First-principles data

At the rVV10 level, SnZrSe₄ [P1̄, No. 2] (remark: doubtful: it relaxed to a cell whose proportions differ from the given one's by over 8%) shows a theoretical band gap of 0.00 eV.

According to r2SCAN-L, Ga₂ZnPdLa [I4̄m2, No. 119] has a theoretical band gap of 0.00 eV.

According to HSE, a Ta₂HfN(100) slab [P4/nmm, No. 129] (slab thickness = 6.5 Å) has a theoretical band gap of 0.00 eV.

According to HISS+SOC, an InAu(101̄0) slab [P6₃/mmc, No. 194] (slab thickness = 14.9 Å) has a theoretical band gap of 0.00 eV. When bulk InAu (phase not stated) is measured, the band gap is 0 eV (a metal, no gap).

According to GGA-PBEsol, a (010) film of AuAg4Sn (about 9 Å thick (on the ordered crystal's own axes), with Ga for the outermost Sn) has a theoretical band gap of 0.00 eV.

According to HSE, an In₄Ca₉(101) slab [I4/m, No. 87] (slab thickness = 14.7 Å) has a theoretical band gap of 0.00 eV.

According to r2SCAN+D3(BJ), an ultrathin sheet of ordered CuS₀.₅Te₀.₅ [P4mm, No. 99] (3-layer-thick film) has a theoretical band gap of 0.00 eV.

At the HSE level, a film with its surfaces parallel to the (010) planes of AlAg₂Mn₂S₆ (around 10 Å in thickness, indices relative to the ordered structure's axes, outermost S exchanged for Se) (remark: doubtful: the cells may be in different spin or electronic states, so their differences needn't come from the stated change) shows a theoretical band gap of 0.65 eV.

According to PBEsol+DMFT, a PdRuO₄(010) slab [Cmmm, No. 65] (slab thickness = 9.5 Å) has a theoretical band gap of 0.00 eV.

At the HSE level, the (10-10) surface of Zn3S2Te [P63mc] (6.8 Å film) shows a theoretical band gap of 1.52 eV.

According to HSE, Al₅Co₄Ir [P4/mmm, No. 123] has a theoretical band gap of 0.00 eV.

At the HSE level, a CuPt₄Co₃(110) slab [P4/mmm, No. 123] (slab thickness = 7.6 Å) shows a theoretical band gap of 0.00 eV.

At the HSE level, a Sn₄Pd(101) slab [P4/nbm, No. 125] (slab thickness = 8.5 Å) shows a theoretical band gap of 0.00 eV.

At the HSE level, an AgTi₂(101) slab [I4/mmm, No. 139] (slab thickness = 11.3 Å) shows a theoretical band gap of 0.00 eV.

According to HSE06+D3(BJ), Re₃MnCa₂O₁₆ [Cm, No. 8] has a theoretical band gap of 3.56 eV.

According to rev-vdW-DF2, the (10-10) surface of Ti2C [P-3m1] (10.5 Å film) has a theoretical band gap of 0.00 eV.

At the HSE level, Ga₂Pd₈Ge [Immm, No. 71] shows a theoretical band gap of 0.00 eV.

At the HSE level, WNb₃C₄ [Fmm2, No. 42] shows a theoretical band gap of 0.00 eV.

At the r²SCAN level, a MnSr₃N₃(0001) slab [P6₃/m, No. 176] (slab thickness = 7.8 Å) shows a theoretical band gap of 0.00 eV.

At the sX-LDA level, the (311) surface of fluorite-type PtAl2 [Fm-3m] (14.2 Å film) shows a theoretical band gap of 0.00 eV. In the lab, bulk PtAl2 (Fm-3m) shows a band gap of 0 eV (a metal, no gap).

According to GGA-PBEsol, In₅HfLu₂ [Cmmm, No. 65] has a theoretical band gap of 0.00 eV.

According to HSE, AuZr₈ [I4/mmm, No. 139] has a theoretical band gap of 0.00 eV.

According to r2SCAN+SOC, a MoVTaC₂(112̄0) slab [R3m, No. 160] (slab thickness = 7.6 Å) has a theoretical band gap of 0.00 eV.

According to HSE, an ordered Zr₀.₅Ti₀.₅O₂(100) slab [P4̄2₁m, No. 113] (slab thickness = 7.1 Å) has a theoretical band gap of 4.29 eV. Experimentally, bulk Zr0.5Ti0.5O2 (alloy, Pbcn) has a band gap of 3.65 eV (diffuse reflectance at room temperature).

At the GAM level, FeScO₃ [Pnma, No. 62] shows a theoretical band gap of 0.00 eV.

According to HSE, ScCuSrN [P4/nmm, No. 129] has a theoretical band gap of 0.00 eV.

According to r²SCAN, a TaCuSrS₄(110) slab [P2₁/m, No. 11] (slab thickness = 9.2 Å) has a theoretical band gap of 1.03 eV.

At the HSE level, an AlCu₂Pt(100) slab [I4̄m2, No. 119] (slab thickness = 3.7 Å) shows a theoretical band gap of 0.00 eV.

At the HSE12 level, the (010) surface of SrAuSbTe3 [P21/m] (4.4 Å film) shows a theoretical band gap of 1.59 eV.

At the vdW-DF2 level, an AuSbTe(110) slab [C2/c, No. 15] (slab thickness = 12.6 Å) shows a theoretical band gap of 0.40 eV.

At the BEEF-vdW level, D019 SnTi₃ [P6₃/mmc, No. 194] shows a theoretical band gap of 0.00 eV.

According to HSE, a ZrSrPI(112̄0) slab [R3m, No. 160] (slab thickness = 4.0 Å) has a theoretical band gap of 0.28 eV.